GaIn₇P₅Sb₃ (space group R3m) (+0.75% biaxial strain in the (0001) plane) was studied in r2SCAN, where its strain normal to the (0001) plane equals -0.415 %. Within HSE06, Cd2Mg3S3Se2 (space group Imm2) (-1.6% biaxial strain in the (010) plane) is found to have a theoretical band gap of 2.77 eV. N₄Na₂TiW (space group I4̄) was studied in PBEsol, where its static dielectric constant equals 13.4. Within PET-OMAD-S (machine-learned potential), C₄MoSi₂W (space group P3m1) is found to have a shear modulus (Hill average) of 86.44 GPa, a Young's modulus (Hill average) of 230.1 GPa, an elastic constant C11 of 341.9 GPa, an elastic constant C12 of 150.9 GPa, an elastic constant C13 of 151.5 GPa and an elastic constant C33 of 469.8 GPa. BiCl₆MgRb (space group P312) (at 3 GPa) was studied in PBEsol+D3(BJ), where its volume equals 26.5 Å³ per atom. Within PBEsol, VRe7 (space group P4/mmm) is found to have a volume of 14.4 Å³ per atom. CaPb₄S₅ (space group I4/m) was studied in PBEsol, where its theoretical band gap equals 0.97 eV. AsGaPt₅ (space group P4/mmm) (+4.5% shear strain between [100] and [001]) was studied in r2SCAN+rVV10, where its density of states within about 0.2 eV of the Fermi level equals 0.171 states/eV per atom. Au₄V (space group C2/m) was studied in HSE06, where its magnetic moment equals 0.00 μB per atom. In the lab, Au4V (phase not stated) shows a saturation moment per atom of 0.166 μB (4.2 K, at 44 kOe, ordered by annealing under compression). Ag (space group Im-3m) (+3.6% uniaxial strain along [001]) was studied in r2SCAN, where its volume equals 17.4 Å³ per atom. Experiment gives unstrained Ag (Fm-3m) a volume of 17.06 Å³/atom (diffraction). YRu2Zn3 (space group P6/mmm) was studied in r2SCAN, where its volume equals 16.4 Å³ per atom. Within MACE-MPA-0 (machine-learned potential), AuCa₂Co₃ (space group R3̄m) is found to have a shear modulus (Hill average) of 37.26 GPa, a Young's modulus (Hill average) of 96.74 GPa, an elastic constant C11 of 136.3 GPa, an elastic constant C12 of 65.52 GPa, an elastic constant C13 of 47.25 GPa and an elastic constant C33 of 128.8 GPa. AsIn₂Sb (space group Ima2) was studied in r2SCAN, where its density equals 5.561 g/cm³, its mean distance to the nearest neighbour equals 2.702 Å, its lattice constant a equals 8.961 Å, its lattice constant b equals 8.967 Å and its lattice constant c equals 12.67 Å. Fe3Pd8 (space group C2/m) was studied in PBEsol, where its volume equals 13.9 Å³ per atom. Within PBEsol, Cd₂MgSe₅Sn₂ (space group R3̄m) (R-3m order with 20% unlike pairs) is found to have a density of states within about 0.4 eV of the Fermi level of 0.087 states/eV per atom and an energy relative to the R3m order with 20% unlike pairs of -0.099 meV/atom. Within rev-vdW-DF2, Re2SnS6 (space group P3m1) is found to have a formation energy of -0.29 eV per atom.